Simulation summary

BaNdO4B (#187) by r²SCAN, of the electrons alone, at long wavelengths -> RI 1.868, optical birefringence 0.035
Au2BrCl (#109), temperature: 300, doping: 19 by a relaxation time of 10 fs in r²SCAN -> doping-optimized n-type power factor at 300 K for a 10 fs scattering time 1.8 μW/(cm K²), p-type PF_max (300 K, τ = 10 fs) 5.9 μW/(cm K²)
Li5AgAs2 (P-6m2) by HSE -> calculated smallest direct band-gap energy E_g,dir 0.75 eV, calculated density 3.67 g/cm3, decomposition energy (negative if stable) 1 meV atom⁻¹
Co4Y4La (#164) by GGA-PBEsol (remark: the magnetic order is undecided) -> maximum on-site magnetic moment 0.42 Bohr magnetons, J_s 0.06 T, absolute value of the spin polarization at E_F 44 %, energy by which FM order is favored over the best competing order 0.0 meV per magnetic atom
HgCaCl4 (#125) by G₀W₀@r²SCAN (with r²SCAN's spin-orbit coupling added) -> calculated direct QP gap (G₀W₀+SOC) 5.02 eV, calculated difference between the direct and fundamental band gaps (G0W0+SOC) 0.06 eV
HgK6Te4 (#186) by r²SCAN+rVV10 -> lowest optical phonon frequency at Γ 33 1/cm, highest zone-centre phonon wavenumber with the longitudinal-optical (LO) correction 165 1/cm, mean infrared-active phonon frequency 93 1/cm
HgCu2SiTe4 (#111) by r²SCAN+rVV10 -> calculated density 6.50 g/cm3, decomposition energy (negative if stable) 40 meV atom⁻¹, cohesive energy E_c 3.07 eV per atom [measured: HgCu2SiTe4 (stannite, I-42m): density = 6.551 g/cm³ (300 K, X-ray)]
OsAgO3 (#227) by GGA-PBEsol -> net spin moment 0.0 Bohr magnetons per atom
Al2CuSe3Br2 (#164) by r²SCAN+rVV10 -> calculated density 4.18 g/cm3, decomposition energy (negative if stable) 34 meV atom⁻¹, cohesive energy E_c 3.69 eV per atom, density of states at the Fermi energy 0.25 per eV per atom
Be2Zr2SiB (#59) by r²SCAN with the coupling to phonons -> Sommerfeld constant γ from r2SCAN 5.22 mJ/(mol K²)
PtRa5Na3 (#107) by r²SCAN -> mean atomic volume 55 A^3/atom
IrSn (P-62m) by r²SCAN -> calculated bandgap energy 0.0 eV
RhCoCa2H6 (#225) by r²SCAN -> calculated density 4.51 g/cm3, cohesive energy E_c 3.38 eV per atom, density of states at the Fermi energy 0.202 per eV per atom
SbOBr (#129) by r²SCAN -> mean atomic volume 21 A^3/atom
ZnKAs (#194) by r²SCAN+rVV10 -> mean atomic volume 26 A^3/atom [measured: volume = 26.43 Å³/atom (diffraction)]
LuHSe (#187), carriers: holes by PBEsol, with HSE06's band energies -> mobility of holes along the most favourable axis, computed using full matrix elements 390 cm2/V·s, in-plane hole mobility (ab plane of a tetragonal, trigonal or hexagonal crystal) 390 cm2/V·s, μ_h along c (tetragonal, trigonal or hexagonal) 110 cm2/V·s, μ(m*_DOS/m_0)^(3/2) for holes 51 cm2/V·s, τ_m (holes) 40 fs, magnitude of the Seebeck coefficient at a hole concentration of 10¹⁸ cm⁻³ in that model 320 uV/K
LiPdF2 (R-3m) by r²SCAN -> net spin moment 0.0 Bohr magnetons per atom
(110) ZnTe surface (#216) by r²SCAN -> E_vac − E_VBM 5.4 eV [measured: ionisation energy = 5.76 eV ((110) face)]
RbMg2BiTe (I4mm) by HSE -> calculated bandgap energy 1.9 eV
InTlSe2 (#10) by r²SCAN, of the electrons alone, at long wavelengths -> RI 3.601, optical birefringence 0.438 [measured: InTlSe2 (I4/mcm): refractive index = 3.26 (at 1150 nm, along c, Sellmeier fit to earlier ellipsometry data)]
Sn3CdP8 (#148) by linear response in r²SCAN -> EPC constant λ calculated with r2SCAN 0.32
Sn2Li2Na (#139) by r²SCAN -> net spin moment 0.0 Bohr magnetons per atom
Ba2CuS2Cl2 (I4/mmm) by anisotropic Eliashberg theory in PBEsol -> critical temperature within the anisotropic Migdal–Eliashberg formalism 0.0 K
TiK2Br6 (#225) by r²SCAN+rVV10 -> net spin moment 0.0 Bohr magnetons per atom